TeSO₄ in Ima2
functional: MACE-MPA-0 (machine-learned potential)
remark: without LO-TO splitting
highest zone-center phonon: 879 cm-1

BaMoO4 in P21/m
functional: PBEsol
remark: without LO-TO splitting
highest zone-center phonon: 905 cm-1
experiment: BaMoO4 (I41/a): highest zone-centre phonon = 892 cm⁻¹ (spontaneous Raman)

CdInSbSe in R3m
functional: PET-OMat-S (machine-learned potential)
remark: without LO-TO splitting
highest zone-center phonon: 172 cm-1

GaTi₂N in R3m
functional: PBEsol
remark: without LO-TO splitting
highest zone-center phonon: 617 cm-1

GaY₆Te₅ in C2/m
functional: PBEsol
remark: without LO-TO splitting
highest zone-center phonon: 199 cm-1

ZrSn2S2Se4 in C2/m
functional: SevenNet-l3i5+D3(BJ) (machine-learned potential)
remark: without LO-TO splitting
highest zone-center phonon: 291 cm-1

NiCaCN in P4/nmm
functional: PBEsol
remark: without LO-TO splitting
highest zone-center phonon: 1351 cm-1

Ir₅CrV₄ in P4/mmm
functional: PET-OMat-S (machine-learned potential)
remark: without LO-TO splitting
highest zone-center phonon: 297 cm-1

IrGa2O6 in Pnnm
functional: PBEsol
remark: without LO-TO splitting
highest zone-center phonon: 725 cm-1

In₄P₃Sb in R3m
functional: PET-OMat-S (machine-learned potential)
remark: without LO-TO splitting
highest zone-center phonon: 302 cm-1

BiCdS₂Cl in C2/m
functional: PET-OMAD-S (machine-learned potential)
remark: without LO-TO splitting
highest zone-center phonon: 317 cm-1

Ga₂PdRu in P4/mmm
functional: PET-MAD-S 1.6 (machine-learned potential)
remark: without LO-TO splitting
highest zone-center phonon: 240 cm-1

ZnAgSr₂ in Amm2
functional: PET-OMAD-S (machine-learned potential)
remark: without LO-TO splitting
highest zone-center phonon: 137 cm-1

MoVTa in P4/nmm
functional: PBEsol
remark: without LO-TO splitting
highest zone-center phonon: 287 cm-1

PdZrAs2 in P4/nmm
functional: PET-OMAD-S (machine-learned potential)
remark: without LO-TO splitting
highest zone-center phonon: 231 cm-1

SnCr₂Ag₂S₆ in C2/m
functional: PBEsol
remark: without LO-TO splitting
highest zone-center phonon: 398 cm-1

Ta2MoGe2Si4 in C2
functional: MACE-MPA-0 (machine-learned potential)
remark: without LO-TO splitting
highest zone-center phonon: 351 cm-1

TiWSi₂C₄ in P3m1
functional: PET-MAD-S 1.6 (machine-learned potential)
remark: without LO-TO splitting
highest zone-center phonon: 859 cm-1

Pd₃Mo₂ in I4/mmm
functional: MEAM (force field)
remark: doubtful: it relaxed to a cell whose proportions differ from the given one's by over 8%; without LO-TO splitting
highest zone-center phonon: 283 cm-1

Ag₆Pt₅ in C2/m
functional: EAM (force field)
remark: without LO-TO splitting
highest zone-center phonon: 199 cm-1

MoNb₂Hf in P4/mmm
functional: PET-MAD-S 1.6 (machine-learned potential)
remark: without LO-TO splitting
highest zone-center phonon: 215 cm-1

stannite copper cadmium germanium sulfide
functional: PBEsol
remark: without LO-TO splitting
highest zone-center phonon: 374 cm-1
experiment: Cu2CdGeS4 (Pmn21): highest zone-centre phonon = 388 cm⁻¹ (powder, 295 K, micro-Raman)

Mo₃Ti₄ in Cm
functional: PET-MAD-S 1.6 (machine-learned potential)
remark: without LO-TO splitting
highest zone-center phonon: 265 cm-1

Zr₃S₂Se₃Te in Cm
functional: rVV10
remark: without LO-TO splitting
highest zone-center phonon: 297 cm-1